compound	space group	case	functional	result	measured
ErRu3Si2	Imma	-	r²SCAN	formation energy -0.71 eV per atom	-
MgFeO2	I41/amd, no. 141	-	HSE06	largest atomic moment 3.44 μB; magnetisation 0.00 T; lead of parallel spins over the best other order -34 meV per magnetic atom	-
SrSO4	I41/amd	(310) surface	r²SCAN	surface energy 0.44 J/m²	-
BaZnSi	P-6m2, no. 187	-	GGA-PBEsol	shear modulus 33 GPa; Young's modulus 81 GPa	-
ZrPdSb	Pnma, no. 62	(210) slab	r²SCAN	work function 4.16 eV	-
ZnBeSe2	Pmn21, no. 31	-	HSEsol	calculated band gap 3.43 eV	-
CaRh3Ga2	P6/mmm, no. 191	-	r²SCAN	density 7.91 g/cm³; energy above competing phases 3 meV/atom; cohesive energy 4.71 eV/atom; states at Fermi level 0.50 per eV per atom	-
Mg2Ni3Ga	R-3m, no. 166	(21-31) slab, spin polarization neglected	r²SCAN	work function 3.76 eV	-
NaHf3TaC3Se2	R3m	-	r²SCAN	density 10.17 g/cm³; energy above competing phases 86 meV/atom; cohesive energy 6.72 eV/atom; states at Fermi level 0.15 per eV per atom	-
Si2AsPCl2	P3	-	r²SCAN	shear modulus 5 GPa; Young's modulus 12 GPa	-
Sc2Ni3Si	P63/mmc	(10-12) surface	RPBE	adsorption energy of whole N2 in RPBE -0.51 eV	-
SrCaY2Co2Ru2Si4	P2221, no. 17	-	r²SCAN	shear modulus 37 GPa; Young's modulus 85 GPa	-
Si34B2C35O	Pmm2, no. 25	-	r²SCAN	calculated band gap 1.50 eV	-
NaSnN	R3m, no. 160	-	r2SCAN+rVV10	volume 17.3 Å³ per atom	NaSnN (P63mc): volume = 17.44 Å³/atom (220 K, diffraction)
Fe2Ti3O9	C2/c, no. 15	-	r²SCAN	density 4.59 g/cm³; energy above competing phases 34 meV/atom; cohesive energy 6.20 eV/atom	Fe2Ti3O9 (hexagonal Fe2O3·3TiO2 mineral): density = 4.25 g/cm³
Ta5Zn	P4/mmm, no. 123	(103) slab	r²SCAN	surface energy 2.49 J/m²	-
RbPb2BiSe4	R-3m, no. 166	-	r2SCAN+rVV10	calculated least direct gap 0.85 eV	-
ordered Cd0.5Zn0.5O	P41212, no. 92	-	the study of doping limits (r2SCAN, against HSE06's band edges)	n-type doping limit below the conduction-band bottom -1.78 eV; p-type doping limit above the valence-band top 0.58 eV	-
Ag6As4O13F	Cm, no. 8	-	r²SCAN	volume 15.8 Å³ per atom	-
ordered W0.5Mo0.5O3	P-1, no. 2	-	r2SCAN+U+rVV10	bulk modulus 50 GPa	-
CdAl	P-3m1, no. 164	-	r2SCAN+rVV10	share of the equilibrium shape on {0001} 39 %	-
Y3NiSb3	P4/nmm, no. 129	elements: metals	r²SCAN	energy of the cheapest swap of two unlike atoms 5.39 eV	-
Sc2Hf3B2C4	Cmcm, no. 63	(151) slab	r²SCAN	work function 3.38 eV	-
YO	R-3m	(01-12) surface	r2SCAN+rVV10	work function 2.79 eV	-
BaIrGa3	Imma, no. 74	-	r²SCAN	volume 22.2 Å³ per atom	-
La6WO12	R-3, no. 148	-	r²SCAN	shear modulus 54 GPa; Young's modulus 143 GPa	-
Zr24GeO47	P1, no. 1	-	r²SCAN	volume 11.9 Å³ per atom	-
TaNb2AuC2S	R3m, no. 160	-	r²SCAN	density 10.34 g/cm³; energy above competing phases 61 meV/atom; cohesive energy 6.76 eV/atom; states at Fermi level 0.54 per eV per atom	-
MgZnGaS3Cl	Pc, no. 7	-	HSE06	net magnetic moment 0.00 μB per atom	-
InHf3N2	P63/mmc, no. 194	-	r²SCAN	bulk modulus 184 GPa	-
NaBiS2	C2/m, no. 12	-	r2SCAN+rVV10	net magnetic moment 0.00 μB per atom	-
pyrochlore Lu2Sn2O7	-	neutral O vacancy (V_O), O-rich limit	r²SCAN	formation energy 3.85 eV	-